hexagonal Ga2AlAs3 [P63mc] by DFT (PBE) -> electron effective mass 0.04 m_e
cubic SnO2 (tin dioxide) [P213] by CHGNet 0.3.0 (machine-learned potential) -> volume 20.7 Å³/atom [experiment: SnO2 (P42/mnm): volume = 11.91 Å³/atom (diffraction)]
monoclinic Si5GeN8 [Cc], ε = -2.4% along [100], all other strain components zero by PET-MAD-S 1.6 (machine-learned potential) -> energy relative to the unstrained cell 7.601 meV/atom, uniaxial stress, positive in tension -9.550 GPa
Lu3CuS3Te2 [P-62m] by DFT (PBE) -> electron effective mass 0.54 m_e
NbFe3 [Fm-3m] by r2SCAN meta-GGA -> magnetic moment 1.48 μB/atom
monoclinic Fe3NiP4 [Pm], -1.5% [100] uniaxial strain by PET-OMAD-S (machine-learned potential) -> volume 11.1 Å³/atom
tetragonal BaPbZr2O6 [I4mm] by LDA+U -> electron effective mass 0.56 m_e
orthorhombic SiO2 (silica) [Ama2], (100) plane strained biaxially by +2% by HSE06@PBE -> calculated smallest direct gap 7.380 eV [experiment: unstrained SiO2 (P42/mnm): optical gap = 8.75 eV (single crystal, 290 K, optical absorption threshold)]